Calculations on GeSSe in P3m1, no. 156 with r²SCAN+D3(BJ) yield an E<sub>f</sub> of -0.2 eV per atom.

Calculations on Cs<sub>2</sub>TiGe<sub>3</sub>O<sub>9</sub> in P6<sub>3</sub>/m, no. 176 (+1.5% biaxial strain in the (0001) plane) with PBE yield a ΔE vs. the undeformed cell of 2.007 meV per atom and an average in-plane stress (tensile positive) of 1.507 GPa.

Calculations on Mn<sub>6</sub>ZrO<sub>8</sub> in R-3m, no. 166 with PBE+U yield a total magnetic moment per atom of 0.0 μ_B/atom.

With LDA, we obtain for SnSi<sub>2</sub>Ge<sub>3</sub> in I-4m2, no. 119 a V/N of 23 Å³ per atom.

Calculations on Li<sub>3</sub>VTe<sub>4</sub> in Pm-3m, no. 221 with LAK yield a total magnetic moment per atom of 0.6 μ_B/atom.

Calculations on a nanosheet of GeBi<sub>2</sub>Te<sub>4</sub> with r2SCAN (remark: doubtful) yield an E<sub>vac</sub> − E<sub>CBM</sub> of 4.6 eV.

Calculations on WC-type NbN in P-6m2, no. 187 (+1% uniaxial strain along [0001]) with PBE yield a V/N of 11 Å³ per atom. In experiments on unstrained NbN (P-6m2), the volume is 10.44 Å³/atom (diffraction).

With optB88-vdW, we obtain for Hf<sub>2</sub>Ni<sub>3</sub>Si<sub>4</sub> in Cmce, no. 64 (+2% biaxial strain in the (001) plane) a V/N of 14 Å³ per atom.